Simulation summary

crystal	space group	system	method	remark	result	lab value
Ag2MgGeTe4	I-42m	-	G0W0@r²SCAN (with r²SCAN's spin-orbit coupling added)	-	calculated lowest direct G₀W₀ quasiparticle gap including SOC 0.66 eV; smallest vertical gap minus band gap by single-shot GW including spin-orbit effects 0.00 eV	-
monoclinic arsenic triselenide	P21/c	-	r²SCAN+D4	-	G 12 GPa; tensile modulus 30 GPa	As2Se3 (amorphous): shear modulus = 7 GPa (solid-like (unrelaxed) modulus of the glass), Young's modulus = 17.39 GPa
BaSr7Bi16O48	P-31m	-	hybrid DFT (HSE06)	-	atomic volume 16 Å³/atom	-
(111) Ta3W13 surface	Pm-3m	-	DFT (r2SCAN)	-	surface energy γ 3.9 J/m^2	-
Sc8Ti9WB36	R-3m	-	DFT (r2SCAN)	-	G 248 GPa; tensile modulus 550 GPa	-
SrLaO2(O2)	Cm	-	r²SCAN+rVV10	-	G 28 GPa; tensile modulus 75 GPa	-
Ti9O2N4	C2/m	-	DFT (r2SCAN)	-	G 110 GPa; tensile modulus 282 GPa	-
TeSeO4	Cc	-	r²SCAN+rVV10	-	atomic volume 15 Å³/atom	TeSeO4 (P1): volume = 15.14 Å³/atom (diffraction)
Sm3AgN	Imma	-	DFT (r2SCAN)	-	compression modulus 84 GPa	-
SmBiO4	C2/c	-	hybrid DFT (HSE06)	4f levels left out	calculated energy band gap 2.2 eV	-
TiCo6P4	P-6m2	-	DFT (r2SCAN)	-	formation enthalpy -0.6 eV/atom	-
Y3GaO6	Cmc21	-	evGW0 from r²SCAN	-	minimum direct band gap (evGW0) 6.43 eV	band gap = 5.49 eV (powder, UV-visible absorption)
ThFeAsN	P4/nmm	point defect Zn_i	DFT (r2SCAN)	-	insertion voltage for a single Zn atom -1.34 V; relaxation volume of one Zn interstitial 23.1 Å³; difference in total cell magnetic moment (with minus without one interstitial Zn atom) 0.00 Bohr magnetons	-
Co3S4 (tricobalt tetrasulfide)	Fd-3m	-	DFT (r2SCAN)	-	D_calc 4.81 g/cm3; cohesive energy Ec 4.25 eV/atom	density = 4.86 g/cm³ (linneite, cubic)
Ga2Te3 (gallium(III) telluride)	Cc	start: r²SCAN	GW (G0W0@r²SCAN)	-	calculated energy band gap 1.6 eV	Ga2Te3 (sphalerite type, F-43m): band gap = 1.1 eV
CuHg2GaSe4	I-42m	-	r²SCAN+rVV10	-	net magnetic moment μ 0.0 μB/atom	-
NiIr3	I4/mmm	neutral Ir vacancy, Ir-rich	DFT (r2SCAN)	-	E_f 1.7 eV	-
(110) Ti3W2O12 surface	Pbcn	-	DFT (r2SCAN)	-	surface energy γ 0.8 J/m^2	-
CdGe2I6	P-31m	-	r²SCAN+rVV10	-	D_calc 5.27 g/cm3; energy above the convex hull of competing phases 5 meV atom⁻¹; cohesive energy Ec 2.46 eV/atom	-
perovskite lanthanum yttrium oxide	-	-	hybrid DFT (HSE06)	-	formation enthalpy -3.6 eV/atom	-
Ag2AlBS4	I-4	point defect N_i	r²SCAN, against HSE06's band edges	-	donor level below the CBM 2.65 eV; acceptor ionization energy 1.65 eV; energy separation between the deepest defect level and the nearest band edge 1.58 eV	-
BaCu3Sn4O12	Im-3	-	r²SCAN+U (on a learned potential's structures, which DFT didn't relax again where its forces were small, with any size correction from that potential's own relaxations)	-	activation energy for oxygen migration by the vacancy mechanism along the most favourable path 1.00 eV	-
Li7Ti7Nb5O30	P3	-	r²SCAN+rVV10	-	formation enthalpy -3.0 eV/atom	-
EuAuIn2	Cmcm	-	DFT (r2SCAN)	the magnetic order is undecided	net magnetic moment μ 1.8 μB/atom	-